C14H8N2 (P21): calculated and measured properties

Volume. In the lab it is 10.79 Å³/atom (173 K, diffraction). Calculations give 10.39 Å³/atom with PET-MAD-S 1.6+D3(BJ) (machine-learned potential).